First-principles data

Task: estimate the HSE06 hybrid DFT result for the (11-20) surface of AgCl (R3m) (6.3 Å film).
Answer: calculated energy band gap 3.19 eV
In the lab, bulk AgCl (Fm-3m) shows a band gap of 3.25 eV.

Q: What does HSE06 hybrid DFT give for orthorhombic MgAs<sub>2</sub> (Pna2<sub>1</sub>, no. 33)?
A: The calculated energy band gap is 1.81 eV.

Q: What does rSCAN give for monoclinic In<sub>3</sub>GaAl<sub>4</sub>Sb<sub>7</sub>As (Pm, no. 6)?
A: The calculated energy band gap is 0.35 eV.

Q: What does CAM-B3LYP give for tetragonal YVSe<sub>4</sub> (I4<sub>1</sub>/a, no. 88)?
A: The calculated energy band gap is 3.52 eV.

Task: estimate the HSE06 hybrid DFT result for orthorhombic TaSiGe (Fmm2, no. 42).
Answer: calculated energy band gap 0.00 eV
Experiment gives TaSiGe (phase not stated) a band gap of 0 eV (metallic, no gap).

Q: What does HSE06 hybrid DFT give for a freestanding sheet of trigonal Mn<sub>2</sub>GeI<sub>6</sub> (P-31m, no. 162) (thickness 1 layer) (remark: not the ground state)?
A: The calculated energy band gap is 3.58 eV.

Q: What does DFT (PBEsol) give for rhombohedral MgPbSe<sub>2</sub> (R3m, no. 160)?
A: The calculated energy band gap is 0.52 eV.

Q: What does GW (G0W0@r2SCAN) give for orthorhombic CsSr<sub>2</sub>BiO<sub>5</sub> (Immm, no. 71)?
A: The calculated energy band gap is 3.02 eV.

Q: What does HSE06 hybrid DFT give for the (100) facet of orthorhombic CdHg<sub>2</sub>S<sub>3</sub> (Cmc2<sub>1</sub>, no. 36) (t<sub>film</sub> = 6.2 Å)?
A: The calculated energy band gap is 2.68 eV.

Q: What does HSE06 hybrid DFT give for the (100) facet of tetragonal FePd<sub>3</sub> (I4/mmm, no. 139) (t<sub>film</sub> = 7.7 Å)?
A: The calculated energy band gap is 0.00 eV.
In experiments on bulk FePd3 (Pm-3m), the band gap is 0 eV (a metal, no gap).

Q: What does DFT (PBEsol) give for tetragonal TlAlPo<sub>2</sub> (I4/mcm, no. 140) (remark: doubtful: the gap is so narrow that the bands may be crossed or inverted)?
A: The calculated energy band gap is 0.04 eV.

Q: What does evGW0@PBEsol give for irarsite (IrAsS) (P2<sub>1</sub>3, no. 198)?
A: The calculated energy band gap is 2.00 eV.

Q: What does HSEsol give for the (001) facet of monoclinic Ag<sub>3</sub>Al (C2/c, no. 15) (t<sub>film</sub> = 11.7 Å)?
A: The calculated energy band gap is 0.00 eV.

Task: estimate the optB88-vdW result for the (110) surface of NaCaP (F-43m) (4.7 Å film).
Answer: calculated energy band gap 1.10 eV

Q: What does DFT-LDA give for the (100) facet of orthorhombic ordered Hg<sub>0.4</sub>Zn<sub>0.6</sub>Se (Imm2, no. 44) (t<sub>film</sub> = 8.2 Å)?
A: The calculated energy band gap is 1.08 eV.

Q: What does HSE06 hybrid DFT give for tetragonal Hf<sub>3</sub>Ge<sub>2</sub> (P4/mbm, no. 127)?
A: The calculated energy band gap is 0.00 eV.
Experiment gives Hf3Ge2 (P4/mbm) a band gap of 0 eV (metallic, no gap).